Computed values

L21 Ni2TiGa by revPBE+D3 => formation energy -0.61 eV/atom [measured: formation enthalpy = -170 kJ/mol (give or take 0.023, by high-temperature direct reaction calorimetry)]